According to DFT-PBE, a selenium substitutional on arsenic (Se_As) (site 1 of 3) in rhombohedral In4PAs3 in R3m, no. 160 (1 in every 12 substituted) has a calculated gap between filled and empty levels of 0.000 eV.
At the DFT-PBE level, the (100) surface of Sr2InSbN4 in C2/m (5.8 Å film) shows a surface energy of 1.6 J/m2.
At the DFT-PBEsol level, MgZnGa4O8 in F-43m shows an energy of mixing from MgGa2O4 and ZnGa2O4 in the Fd-3m structure of -1.413 meV/atom.
According to rev-vdW-DF2, 2H-MoS2 in P63/mmc has a lattice constant a of 3.167 Å and a lattice constant c of 12.33 Å. Experimentally, it has a = 3.16 Å.
According to DFT-PBE, the monoclinic Ge6Si (001) surface in C2/m, no. 12 (H-terminated 9.2 Å slab) has a calculated smallest direct gap of 1.027 eV.
According to DFT-PBE, trigonal tellurium in P3_121, no. 152 has a volume of 35 Å³/atom. In experiments on it, the volume is 34.00 Å³/atom (diffraction).
According to SevenNet-0 (machine-learned potential), rhombohedral Mn3Co3Si2 in R-3m, no. 166 has a bulk modulus of 148 GPa.
At the DFT-PBE level, orthorhombic PtPdAuIn in Pmm2, no. 25 shows a density of states within about 0.2 eV of the Fermi level of 0.288 states/eV per atom and a mean Fermi velocity of 8.303 10⁵ m/s.
According to DFT-r2SCAN, the tetragonal Sc2CN (110) surface in P4/mmm, no. 123 (11.5 Å slab) has a work function of 4.2 eV.
At the DFT (LDA) level, hexagonal CaCuP in P6_3/mmc, no. 194 shows a density of states within about 0.4 eV of the Fermi level of 0.206 states/eV per atom.
According to DFT-PBE, a neutral As vacancy in wurtzite AlAs in P63mc (72-atom cell) (remark: doubtful: the moment doesn't fit the electron count, so bands are partly filled on this k-mesh) has a net spin moment of the cell of 0.503 μB and a largest spin moment on one atom of 0.026 μB.
At the PBE0@PBE level, the chalcopyrite silver thiogallate (110) surface (4.1 Å slab) shows a calculated smallest direct gap of 4.487 eV. In experiments on bulk AgGaS2 (I-42d), the band gap is 2.73 eV.